In experiments on InSb (F-43m), the volume is 33.98 Å³/atom (diffraction). At the PBEsol level, zinc-blende InSb (space group F$\bar{4}$3m, No. 216) shows a cell volume per atom of 35 Å³ per atom.